PBE predicts that the (11-20) surface of Ga2NAs in R3m (7.3 Å film) has a VBM depth below vacuum of 4.9 eV.

PBEsol gives Zn substituting for Mg in MgAl3 in Cmmm (1 in 8) (remark: doubtful) a density of states N(E) averaged over approximately EF ± 0.4 eV of 0.348 states/eV per atom.

LDA gives Mn3Sn in P63/mmc a maximum spin magnetic moment on a single atom of 1.686 Bohr magnetons. Experiment gives it an ordered moment of 3 μB (for Mn, by neutron diffraction).

PBEsol gives a v(Se)^{0} center in a sheet of Al2SeS (36-atom cell) (remark: doubtful) a CBM depth below vacuum of 4.4 eV.

PBEsol gives the (0 0 1) surface of Fe2CoO3 in I4/mmm (19.0 Å film) (remark: doubtful) a surface energy of 0.6 J/m^2.

r2SCAN gives the (11-20) surface of In2Ga2As3Sb in R3m (6.4 Å film) a calculated direct gap Eg,dir of 0.779 eV.

PBE gives a (110)-cut slab of Nb (about 9 Å thick, with Ti for the outermost Nb) (remark: doubtful) a density of states N(E) averaged over approximately EF ± 0.2 eV of 1.743 states/eV per atom.

PBE predicts that Na7LiO4 in P-43m has an average electronic part of the relative permittivity of 3.192, a long-wavelength refractive index n∞ averaged over polarisation directions of 1.787 and a linear birefringence (e-ray index minus o-ray index) of 0.000.